Computed values

formula	symmetry	system	functional	result	experiment
V3B2	#127	(211) facet	r²SCAN	surface energy σ 3.69 J m-2	-
Ruddlesden-Popper SnBa2O4	-	-	r²SCAN	high-frequency dielectric constant 3.99; min ω_opt(Γ) 90 cm^-1; maximum zone-center phonon frequency with LO-TO splitting 662 cm^-1	-
Zr3Sb	#82	no spin	r²SCAN	ΔEf -0.58 eV per atom	-
MnCsP	#129	-	r2SCAN+rVV10	volume per atom 26.3 Å³ per atom	volume 26.67 Å³/atom (diffraction)
Au4U	#87	-	r²SCAN	maximum on-site magnetic moment 2.43 Bohr magnetons; magnetisation μ0M 0.00 T; abs((N_↑ − N_↓)/(N_↑ + N_↓)) at EF 0.00 %; energy change from FM to the most stable non-FM ordering -59 meV per magnetic atom	-
Al4V2Sc	#139	-	r2SCAN, harmonic	frequency of the lowest-lying optic mode at the Brillouin-zone centre (r²SCAN, imaginary taken as negative) 164 cm^-1; highest zone-centre mode frequency from r²SCAN, neglecting LO–TO splitting 399 cm^-1; minimum r2SCAN phonon frequency at cell-doubling zone-boundary points (negative if imaginary) 104 cm^-1; max. imag. phonon freq. (r2SCAN, listed as negative, 0 if none) 0 cm^-1; maximum phonon frequency (r2SCAN) 399 cm^-1; avg. phonon freq. (DFT, r2SCAN) 254 cm^-1	-
Ag2BeSiS4	I-4	-	an optimally tuned hybrid with spin-orbit coupling	theoretical band gap 3.93 eV	-
TaSb3O8	#7	-	HSE	theoretical minimum direct band gap 3.84 eV; theoretical Eg^SOC 3.48 eV	-
Cu7InCr8O32	P-1	-	r2SCAN+U	mass density 4.30 g/cm³; formation energy with respect to competing phases 14 meV atom⁻¹; DOS at EF 0.21 per eV per atom	-
TiPrNaO4	#129	-	r²SCAN	mass density 5.03 g/cm³; formation energy with respect to competing phases -4 meV atom⁻¹	-
Ti3ON3	I-43m	neutral N vacancy, N-rich	r²SCAN	ΔEf 2.95 eV	-
Cu6Ge	#166	(01-12) facet	r²SCAN	surface energy σ 1.47 J m-2	-